CuTaLaSi (space group Amm2)
functional: r2SCAN meta-GGA
remark: the magnetic order is undecided
largest atomic moment: 0.07 μB
magnetisation: 0.01 T
size of the spin polarisation at Fermi level: 7 %
lead of parallel spins over the best other order: 1 meV per magnetic atom

MoSi (space group Pm-3m)
functional: r2SCAN meta-GGA
bulk modulus: 225 GPa

Be₃Mn (space group Pm3̄m)
functional: r2SCAN meta-GGA
largest atomic moment: 1.70 μB
magnetisation: 0.00 T
size of the spin polarisation at Fermi level: 0.00 %
lead of parallel spins over the best other order: -15 meV per magnetic atom

VPd₆Se₂S₆ (space group R3)
functional: r2SCAN meta-GGA
computed least direct gap: 0.35 eV
computed band gap with spin-orbit coupling: 0.22 eV

Mn4AlSnGe (space group P4/nmm)
functional: r2SCAN meta-GGA
magnetic moment: 0.00 μB/atom

VYLiO₄ (space group Pbcm)
functional: r2SCAN+U
computed least direct gap: 1.54 eV

RuAg₃Cl₆ (space group C2/m)
functional: r2SCAN+rVV10
density: 4.73 g/cm³
energy above competing phases: 27 meV/atom
cohesive energy: 3.11 eV/atom

Ag2TaNbTe5 (space group P3m1)
functional: r2SCAN+rVV10
volume: 26.2 Å³/atom

W₂Si (space group Fddd)
functional: the learned potential PET-MAD, at its own relaxed structure and not DFT's
volume in a learned potential, at its own relaxed structure: 14.38 Å³ per atom
formation energy in a learned potential, at its own relaxed structures: -0.137 eV per atom
energy above rivals in a learned potential, at its own relaxed structures: 18 meV per atom

SrGeO₂ (space group P1̄)
functional: r2SCAN meta-GGA
computed band gap: 0.00 eV

SnSi6 (space group P21/m)
functional: r2SCAN meta-GGA
density: 3.14 g/cm³
energy above competing phases: 42 meV/atom
cohesive energy: 4.42 eV/atom
states at Fermi level: 0.06 per eV per atom

Ta2PtSn3 (space group Cmcm)
functional: r2SCAN meta-GGA
formation energy: -0.10 eV/atom

β-PbO (space group Pbcm)
functional: HSE06 hybrid DFT
computed least direct gap: 3.26 eV
measured: PbO (P4/nmm): smallest direct gap 2.84 eV (300 K, optical absorption)

Pt₄Si (space group P6₃/mmc)
functional: r2SCAN meta-GGA
density: 17.85 g/cm³
energy above competing phases: 289 meV/atom
cohesive energy: 5.67 eV/atom
states at Fermi level: 0.88 per eV per atom

TiCoYI₇ (space group P2/c)
functional: r2SCAN+U+rVV10
formation energy: -1.03 eV/atom

Au₄Cu₂O₃ (space group P3̄m1)
functional: r2SCAN meta-GGA
formation energy: -0.35 eV/atom

ReMnGe2 (space group R3)
functional: r2SCAN meta-GGA
computed band gap: 0.00 eV

GaAgS₂ (102) (space group P2₁/c)
functional: r2SCAN meta-GGA
remark: perhaps lowered by a distortion
surface energy: 0.36 J/m2

Co2Pt8Be7Ga3 (space group Pmmm), no spin
functional: r2SCAN meta-GGA
density: 13.61 g/cm³
cohesive energy: 5.13 eV/atom
states at Fermi level: 0.222 per eV per atom

Ti₂ZnBaN₄ (space group P4/nmm)
functional: r2SCAN meta-GGA
density: 5.26 g/cm³
energy above competing phases: 30 meV/atom
cohesive energy: 5.27 eV/atom

Bi4TeS5 (space group P21/m)
functional: r2SCAN+rVV10
density: 6.80 g/cm³
energy above competing phases: 37 meV/atom
cohesive energy: 3.20 eV/atom

AlScZnMgSe₅ (space group R3m)
functional: HSE06 hybrid DFT
computed band gap: 0.96 eV

PbGe₂O₆ (space group P3̄1m)
functional: r2SCAN meta-GGA
shear modulus: 98 GPa
Young's modulus: 251 GPa

InCr₂Si (space group P1)
functional: r2SCAN meta-GGA
formation energy: 0.00 eV/atom

antifluorite Rh₂P
functional: DFT (PBEsol)
formation energy: -0.82 eV/atom

MnIr2 (space group P-3m1)
functional: r2SCAN meta-GGA
volume: 13.9 Å³/atom

Li₃WO₅H (space group P1̄)
functional: r2SCAN meta-GGA
shear modulus: 41 GPa
Young's modulus: 103 GPa

TeS₂ (space group P3̄m1)
functional: r2SCAN+D4
formation energy: 0.10 eV/atom

ScNi₃Ca₄Na₂O₁₂ (space group C2)
functional: r2SCAN meta-GGA
bulk modulus: 121 GPa

Mg₃Ca₆SiSb₂N₂ (space group P3̄m1)
functional: HSE06 hybrid DFT
computed least direct gap: 1.06 eV

B₆O (space group R3̄m)
functional: r2SCAN+rVV10
volume: 7.3 Å³/atom
measured: volume 7.37 Å³/atom (diffraction)

Al₂RhFe (space group I4/mmm)
functional: r2SCAN meta-GGA
shear modulus: 94 GPa
Young's modulus: 238 GPa